Computed values

| compound | space group | experiment | theory | result |
|---|---|---|---|---|
| monoclinic CeAsO₄ (cerium arsenate) | P2₁/c | - | r2SCAN+U | magnetization 0.14 T |
| tetragonal LiFePuO₆ | P4₂nm | - | r2SCAN+U | magnetization 0.57 T |
| triclinic C₃₀H₂₄CoN₄O₈ | P1̄ | - | r2SCAN+rVV10 | magnetization 0.055 T |
| monoclinic Cs₂PaI₂Br₄ | C2/m | - | r2SCAN+rVV10 | magnetization 0.032 T |
| orthorhombic Y₄RhSe₂ | Cmcm | - | r2SCAN+rVV10 | magnetization 0.019 T; spin polarisation at the Fermi level 19 % |
| orthorhombic ScCrCo₂Sb₂ | Pmn2₁ | - | r2SCAN | magnetization 0.15 T; spin polarisation at the Fermi level 58 % |
| Cs2CaPu3O12 | P-1 | - | r2SCAN+U | magnetization 0.069 T |
| triclinic C₂₈H₂₀CuN₆O₈S₂ | P1̄ | - | r2SCAN+rVV10 | magnetization 0.017 T |
| orthorhombic EuMn₂O₅ | Pbam | - | r2SCAN+U | magnetization 1.67 T; spin polarisation at the Fermi level 100 % |
| rhombohedral SrMo(BO₃)₂ | R3̄ | - | r2SCAN+U | magnetization 0.20 T |
| triclinic La₁₃Gd₃O₂₄ | P1 | - | r2SCAN | magnetization 0.11 T |
| tetragonal Y₇Ni₂Zn | P4/mbm | - | r2SCAN | magnetization 0.033 T; spin polarisation at the Fermi level 10 % |
| trigonal RbSrPuBr₆ | P3̄1c | - | r2SCAN+U | magnetization 0.15 T |
| tetragonal VPt₇ | I4/mmm | - | r2SCAN | magnetization 0.12 T; spin polarisation at the Fermi level 32 % |
| Na5Ce3Se8 | R-3m | - | r2SCAN+rVV10 | magnetization 0.028 T; spin polarisation at the Fermi level 100 % |
| triclinic Sr₃PaV₂O₉ | P1 | - | r2SCAN+U | magnetization 0.18 T |
| cubic Ta₃MnAl₂C | Fd3̄m | - | r2SCAN | magnetization 0.26 T; spin polarisation at the Fermi level 33 % |
| orthorhombic Th₃NbN₆ | Cmc2₁ | - | r2SCAN | magnetization 0.070 T; spin polarisation at the Fermi level -74 % |
| monoclinic Na₉GdSi₄S₁₂ | C2 | - | r2SCAN | magnetization 0.15 T |
| CrCo3Ni2 | C2/m | - | r2SCAN | magnetization 0.51 T; spin polarisation at the Fermi level -60 % |
| tetragonal Mn₂CoNi₂PtAl₂ | P4̄m2 | - | r2SCAN | magnetization 1.18 T; spin polarisation at the Fermi level 23 % |
| tetragonal Ni₁₂CuSb₃ | P4/mmm | - | r2SCAN | magnetization 0.080 T; spin polarisation at the Fermi level -23 % |
| tetragonal WCo₈ | I4/mmm | - | r2SCAN | magnetization 1.42 T; spin polarisation at the Fermi level -33 % |
| triclinic Mn₇(HPO₄)₄(PO₄)₂ | P1̄ | - | r2SCAN+U | magnetization 0.13 T |
| tetragonal ScNpZrO₆ | P4₂nm | - | r2SCAN | magnetization 0.20 T |
| monoclinic Y₂ScGa₂ | C2/m | - | r2SCAN | magnetization 0.10 T; spin polarisation at the Fermi level 1 % |
| trigonal Ba₃LaNb₂O₉ | P3̄m1 | - | r2SCAN | magnetization 0.017 T; spin polarisation at the Fermi level 7 % |
| K4(O2)3 | Cc | - | r2SCAN | magnetization 0.14 T; spin polarisation at the Fermi level -100 % |
| orthorhombic CePdIn₂ | Cmcm | saturation moment per atom = 0.4 μB (powder, 4.2 K, Faraday balance) | r2SCAN | magnetization 0.16 T; spin polarisation at the Fermi level -1 % |
| orthorhombic ScNi₂B₄ | Immm | - | r2SCAN | magnetization 0.036 T; spin polarisation at the Fermi level 11 % |
| triclinic Ca₅Co₃Si₄O₁₆ | P1̄ | - | r2SCAN+U | magnetization 0.30 T |
| monoclinic Sc₃IBr₇ | Cm | - | r2SCAN+rVV10 | magnetization 0.035 T; spin polarisation at the Fermi level 100 % |